Calculated properties

## InGaAlSb3 (space group P3m1)
DFT-PBE results
atomic volume: 32.6 Å3/atom

## HfZrSe10, isolated sheet, +1% biaxial strain in its plane
vdW-DF-cx results
ΔE vs. the undeformed cell: 2.070 meV per atom
average in-plane stress (tensile positive): 0.815 N/m

## YTaO4 (space group P-4m2)
DFT-r2SCAN results
remark: doubtful
hole effective mass (harmonic mean over directions): 1.335 m₀

## HfCoSi (space group F-43m), -0.75% biaxial strain in the (110) plane
DFT-PBEsol results
atomic volume: 15.5 Å3/atom

## Ga2AlInSe6 (space group Cm)
B3LYP results
calculated energy gap: 1.42 eV

## α-calcium fluoride
DFT-PBE results
remark: without LO-TO splitting
ω_max(Γ): 309 cm-1
expt.: highest zone-centre phonon = 323 cm⁻¹ (fluorite, single crystal, 300 K, Raman spectroscopy)

## SnSi2O6 (space group C2), +1.6% biaxial strain in the (001) plane
DFT-PBEsol results
maximum first-shell bond length around silicon: 1.638 Å
ε⊥ (normal to the (001) plane): -0.614 %

## Cu2GaScSe4 (space group I-4)
DFT-PBEsol results
atomic volume: 22.6 Å3/atom